Computed values

Calculations on Na_Cd in α-In₂CdSe₄ (under +1% of biaxial strain in the (001) plane, 1 in 4) with mBJ yield a net spin moment of the cell of 1 μB and a largest spin moment on one atom of 0.112 μB.
With r²SCAN, we obtain for Bi_Sn in rhombohedral Sn₂K₂O₃ (1 in 8) (remark: doubtful) a net spin moment of the cell of 0.250 μB and a largest spin moment on one atom of 0.076 μB.
With r²SCAN, we obtain for ZrHfO₄(100) [Pmmn] (3.6 Å film) an ionization energy of 6.39 eV.
With SevenNet-l3i5 (machine-learned potential), we obtain for SnSi5C6 [P31m] a shear modulus (Hill average) of 118.8 GPa, a Young's modulus (Hill average) of 297.0 GPa, an elastic constant C11 of 373.3 GPa, an elastic constant C12 of 144.0 GPa, an elastic constant C13 of 81.60 GPa and an elastic constant C33 of 423.2 GPa.
With r2SCAN+D4, we obtain for the (111) surface of CaF2 [Fm-3m] (15.7 Å film) a calculated smallest direct gap of 7.859 eV. Measurements on bulk CaF2 (fluorite, Fm-3m) find a smallest direct gap of 11.7 eV (single crystal, Γ15-Γ1 interband transition, above exciton peak, reflection spectra).
Calculations on a two-dimensional (2D) nanosheet of MoWS₂Se₂ [Cm] (1 layer) with PBE+D3(BJ) yield an ionization energy of 5.43 eV.
With GGA-PBEsol, we obtain for MgPbO2 [P4/nmm] an energy of formation of -1.76 eV/atom.
With GGA-PBE, we obtain for Al₄P₃As [R3m] a hole mass (harmonic mean over directions) of 0.338 m_e, a shear modulus (Hill average) of 45.22 GPa, a Young's modulus (Hill average) of 113.8 GPa, an elastic constant C11 of 147.5 GPa and an elastic constant C12 of 48.86 GPa.
Calculations on FeB-type ZrSi(001) (5.3 Å film) with WC yield a work function of 3.97 eV.
Calculations on 2H-ZnS with r²SCAN yield a volume of 19.6 Å³/atom. In experiments on ZnS (P63mc), the volume is 19.81 Å³/atom (diffraction).
With HSE06@PBE, we obtain for delafossite AlAgO₂(11-20) [R-3m] (4.3 Å film) an electron affinity of 3.38 eV.
With PET-OMat-S (machine-learned potential), we obtain for NiRuGe₂ [Pmn2₁] (remark: without LO-TO splitting) a top optical phonon of 290 cm-1.